crystal; symmetry; system; method; remark; volume per atom [Å³/atom]; experimental value
ordered W₀.₂₅Mo₀.₇₅; P2/m; -; EAM (force field); -; 15.8; -
ordered Mg₀.₂₅Zn₀.₇₅O; P3m1; -3.6% biaxial strain in the (0001) plane; SevenNet-0 (machine-learned potential); -; 11.9; -
rock-salt LaN; Fm-3m; -; WC; -; 18.1; volume 18.62 Å³/atom (diffraction)
Y; R3̄m; at 6 GPa; DFT (PBEsol); -; 27.4; Y (P63/mmc) at ambient pressure: volume 33.18 Å³/atom (diffraction)
RbAgO; I4/mmm; -1.5% biaxial strain in the (001) plane; r2SCAN meta-GGA; -; 23.8; unstrained RbAgO (I4/mmm): volume 23.74 Å³/atom (diffraction)
ordered W₀.₂₅Mo₀.₇₅S₁.₅Se₀.₅; P3m1; +3% biaxial strain in the (0001) plane; GFN1-xTB (tight binding); doubtful: it relaxed to a cell whose proportions differ from the given one's by over 8%; 19.0; -
wilkmanite (Ni₃Se₄); C2/m; +4.5% biaxial strain in the (010) plane; BLYP; -; 19.8; unstrained Ni3Se4 (C2/m): volume 16.79 Å³/atom (diffraction)
Al₃P₂As; P3m1; -; DFT (PBEsol); -; 21.5; -
molybdenum chromium nitride (Mo₃CrN₄); P6̄m2; -1.6% biaxial strain in the (0001) plane; DFT (PBEsol); -; 9.1; -
Co3Ag3Sn2; Pmm2; -; DFT (PBE); -; 16.4; -
cobalt iron oxide (Co₃Fe₂O₆); Pnnm; -; PBE+U; -; 11.8; -
hafnium niobium molybdenum nitride (HfNb₂MoN₄); P2/m; -; DFT (PBEsol); -; 10.6; -
strontium indium phosphide (SrIn₂P₂); P6₃/mmc; -; r2SCAN meta-GGA; -; 26.3; volume 25.86 Å³/atom (90 K, diffraction)
SnMnNP; P3m1; -0.5% uniaxial strain along [1-100]; DFT (PBEsol); -; 16.0; -
strontium titanium hafnium oxide (Sr₃Ti₂HfO₉); P4/mmm; +0.75% biaxial strain in the (001) plane; PET-OMat-S (machine-learned potential); -; 13.1; -
ordered HgS₀.₅Se₀.₅; P3m1; -2.4% biaxial strain in the (0001) plane; Stillinger-Weber (force field); -; 25.9; -